(110)-oriented chalcopyrite silver thiogallate surface, 6.1 Å thin film | PBE0@PBE | calculated minimum direct band gap 3.744 eV; vs measured: bulk AgGaS2 (I-42d): band gap 2.76 eV (298 K)
orthorhombic GeSi2 (No. 74) | GLLB-SC | calculated minimum direct band gap 1.309 eV
Cd2SeTe (R3m) | HSE06@PBE | calculated minimum direct band gap 0.939 eV
Si3C2Ge (C2), (100) surface, 10.2 Å film | DFT-PBE | calculated minimum direct band gap 0.214 eV
(10-10)-oriented wurtzite aluminum antimonide surface (No. 186), 3.8 Å thin film | HSE06@PBE | calculated minimum direct band gap 2.689 eV; vs measured: bulk AlSb (F-43m): smallest direct gap 2.27 eV (300 K)
(100)-oriented tetragonal Ga3AsSb2 surface (No. 119), 4.2 Å thin film | DFT (LDA) | calculated minimum direct band gap 0.765 eV
monoclinic Mg5CdO6 (No. 12) | DFT-PBE | calculated minimum direct band gap 3.032 eV
h-gallium telluride, ultrathin sheet, 1-layer slab | PBE+D3(BJ) | calculated minimum direct band gap 1.914 eV; vs measured: GaTe (P63/mmc): smallest direct gap 1.45 eV (film, optical transmission)
(100)-oriented orthorhombic GeSiO4 surface (No. 65), 12.3 Å thin film | PBEsol+D3(BJ) | calculated minimum direct band gap 2.266 eV
Na2TaNbO6 (R-3) | PBE0@PBE | calculated minimum direct band gap 4.813 eV
(10-10)-oriented hexagonal Na2ThF6 surface (No. 189), 5.2 Å thin film | hybrid DFT (HSE06) | calculated minimum direct band gap 8.326 eV
(010)-oriented monoclinic InGaPAs surface (No. 8), 4.1 Å thin film | HSE06@PBE | calculated minimum direct band gap 2.578 eV
epsilon-indium monoselenide, ultrathin sheet, 2-layer stack | HSE06@PBE | calculated minimum direct band gap 1.678 eV; vs measured: InSe (P-6m2): optical gap 1.9 eV (film, 2 layers, 300 K, photoluminescence)
monoclinic Ge2SSe (No. 11), ultrathin sheet, 2-layer stack | HSE06@PBE | calculated minimum direct band gap 1.770 eV; vs measured: bulk Ge2SSe (alloy, Pnma): smallest direct gap 1.38 eV (polarised absorption and photoreflectance)
rhombohedral Sb2SSeTe (No. 160), ultrathin sheet, 3-layer stack | LAK | calculated minimum direct band gap 0.468 eV
GeSb2SeTe3 (R3m) | HSE03 (remark: doubtful: the step to a band edge, which was taken from another method's bands, may not hold here) | calculated minimum direct band gap 0.193 eV
(11-20)-oriented trigonal Al3BiAsSb surface (No. 156), 8.6 Å thin film | hybrid DFT (HSE06) | calculated minimum direct band gap 1.667 eV
In2SeS (P-3m1), sheet, 3 layers | PBEsol+D3 | calculated minimum direct band gap 1.012 eV
tiemannite (mercury selenide), (110)-oriented surface, 8.7 Å thin film | PBEsol+D3 | calculated minimum direct band gap 0.673 eV; vs measured: bulk HgSe (F-43m): band gap 0.0 eV (zero-gap material)
Ga2AlSb3 (P3m1), (11-20) surface, 8.8 Å film | DFT-PBE | calculated minimum direct band gap 0.978 eV
(11-20)-oriented rhombohedral thallium arsenic selenide surface (No. 160), 4.9 Å thin film | WC | calculated minimum direct band gap 1.731 eV; vs measured: bulk Tl3AsSe3 (R3m): band gap 1.3 eV
(110)-oriented cubic aluminum nitride surface (No. 216), 7.8 Å thin film | DFT-PBE | calculated minimum direct band gap 2.669 eV; vs measured: AlN (F-43m): smallest direct gap 5.93 eV (film, spectroscopic ellipsometry)
Cd5Se4Te (I-4m2), (100) surface, 4.5 Å film | TPSS | calculated minimum direct band gap 1.812 eV; vs measured: CdSe0.8Te0.2 (alloy, P63mc): band gap 1.56 eV (film, optical absorption)
(010)-oriented orthorhombic AlGaPAs surface (No. 26), 13.6 Å thin film | MS2 | calculated minimum direct band gap 1.583 eV